Computed values

crystal; symmetry; system; theory; remark; highest-frequency Γ mode without LO–TO splitting [1/cm]; experiment
CuSnO3; R-3; -; SevenNet-0 (machine-learned potential); without LO-TO splitting; 524; -
PbZrSrBaO6; Pmmm, #47; -; SevenNet-0 (machine-learned potential); without LO-TO splitting; 715; -
ZnO; -; 2D form; DFT-LDA; without LO-TO splitting; 418; -
Bi4As; I4/mmm, #139; -; MACE-MPA-0 (machine-learned potential); "doubtful: it relaxed to a cell whose proportions differ from the given one's by over 8%; without LO-TO splitting"; 72; -
YGaN2; P3m1; +2.4% biaxial strain in the (0001) plane; DFT (PBEsol); without LO-TO splitting; 608; -
Al2SbAs; R3m, #160; (0001)-plane biaxial strain: -2.4%, cell clamped out of plane; DFT (PBE); without LO-TO splitting; 364; -
β-GaCo; -; (110)-plane biaxial strain: +1%; SevenNet-0 (machine-learned potential); without LO-TO splitting; 198; -
GaPbLi2; P4/mmm, #123; -; DFT (PBE); without LO-TO splitting; 340; -
MgI2; -; 2D form; DFT (PBEsol); without LO-TO splitting; 321; -
La5N4P; C2/m, #12; -; PET-MAD-S 1.6 (machine-learned potential); without LO-TO splitting; 398; -
cubic SrTiO3; Pm-3m; at 4 GPa; r2SCAN meta-GGA; without LO-TO splitting; 569; SrTiO3 (cubic perovskite, Pm-3m) at ambient pressure: highest zone-centre phonon = 546 cm⁻¹ (earlier experimental reports)
Pt2RbCs3Cl12; P-4m2, #115; -; DFT (PBE); without LO-TO splitting; 318; -